First-principles data

Crystal & Space group & Method & Volume [Å³ per atom] & experimental value \\
\hline
C5H10BrN3O & P-1 & r2SCAN+rVV10 & 9.7 & volume = 10.03 Å³/atom (295 K, diffraction) \\
rhombohedral Hg$_{4}$Rb$_{3}$CsBr$_{12}$ & R32 & r2SCAN+rVV10 & 46.4 & - \\
monoclinic In$_{2}$ZnBa$_{2}$ & C2/m & DFT-r2SCAN & 34.0 & - \\
orthorhombic Cu$_{4}$Pd$_{3}$Ti$_{4}$ & Immm & DFT-r2SCAN & 14.1 & - \\
tetragonal Ca$_{2}$Ba$_{5}$ & I4/mmm & DFT-r2SCAN & 59.4 & - \\
trigonal OsLiNaCl$_{6}$ & P$\bar{3}$1c & DFT-r2SCAN & 23.1 & - \\
triclinic Co$_{15}$O$_{28}$ & P$\bar{1}$ & r2SCAN+U & 10.4 & - \\
cubic MgCu$_{2}$O$_{4}$ & Fd$\bar{3}$m & DFT-r2SCAN & 10.2 & - \\
monoclinic Hf$_{2}$MnK$_{2}$Se$_{6}$ & C2/m & r2SCAN+rVV10 & 27.1 & - \\
monoclinic TiCr$_{4}$RbSe$_{8}$ & C2/m & DFT-r2SCAN & 22.2 & - \\
tetragonal AlInV$_{4}$ & P4/mmm & DFT-r2SCAN & 15.2 & - \\
trigonal BaAlP$_{2}$O$_{8}$ & P$\bar{3}$m1 & DFT-r2SCAN & 13.5 & - \\